Li3AcBi2 (space group P-3m1)
functional: HSE06
computed band gap: 0.56 eV

Mo3VLiO12 (space group P1)
functional: HSE06
computed band gap: 3.26 eV

Be2B2O3 (space group I41/amd)
functional: HSE06
computed band gap: 0.58 eV

Be4SrBaP4 (space group P4/mmm)
functional: HSE06
computed band gap: 0.86 eV

Pt3Li5Sb3 (space group R3m)
functional: r2SCAN
computed band gap: 0.00 eV

pyrite-type PtP2
functional: HSE06
computed band gap: 1.69 eV

Ca2P2Se6 (space group P21/c)
functional: r²SCAN+rVV10
computed band gap: 2.55 eV

Be3ZnI4Br4 (space group C2)
functional: G0W0 with spin-orbit coupling
computed band gap: 5.62 eV

KGe2As2 (space group R-3m)
functional: r²SCAN+rVV10
computed band gap: 0.00 eV

BiAgSeS (space group Cmc21)
functional: an optimally tuned hybrid with spin-orbit coupling
computed band gap: 1.35 eV

NaSbSe2 (space group R-3m)
functional: r2SCAN
computed band gap: 0.92 eV
experiment: NaSbSe2 (Fm-3m): band gap 1.3 eV (298 K, approximate)

Ta2O3F4 (space group P4/m)
functional: DD-r²SCANH with spin-orbit coupling
computed band gap: 6.81 eV

TaCuO3 (space group R-3c)
functional: HSE06
computed band gap: 2.11 eV
experiment: band gap 2.23 eV (powder, diffuse reflectance)

CsH (space group P63/mmc)
functional: DD-RSH-CAM with spin-orbit coupling
computed band gap: 4.46 eV
experiment: CsH (Fm-3m): band gap 4.4 eV (at zero pressure)

Zn2GeO4 (space group Pbam)
functional: HSE06
computed band gap: 3.49 eV
experiment: Zn2GeO4 (willemite, R-3): band gap 4.6 eV

Na2S2 (space group Immm)
functional: r2SCAN
computed band gap: 1.28 eV